We ran PBEsol on PbGeO4 (#14) and found that its shear modulus (VRH average) is 79.15 GPa, its Young's modulus (Voigt–Reuss–Hill average) is 207.9 GPa, its maximum zone-centre phonon frequency ω_max of the modelled cell is 685.4 cm^-1, its Voigt-Reuss-Hill Poisson ratio ν_VRH is 0.313, its aggregate compressional wave velocity V_P is 5.721 km/s and its speed of sound (shear waves, polycrystal) is 2.984 km/s.
We ran PET-MAD-S 1.6 (machine-learned potential) on intermetallic Zr2LiAu (#123) (remark: doubtful: it relaxed to a cell whose proportions differ from the given one's by over 8%) and found that its formation energy from the elements is -0.2 eV atom⁻¹.
When magnesium aluminate spinel (-1.6% biaxial strain in the (111) plane) is calculated with PBEsol, the V/N is 9 Å³ per atom. In the lab, unstrained MgAl2O4 (Fd-3m) shows a volume of 9.45 Å³/atom (diffraction).
We ran r2SCAN on magnesium beryllium lead phosphide (MgBePb2P4) (#82) and found that its hole effective mass m_h* harmonically averaged over directions is 0.171 m_0.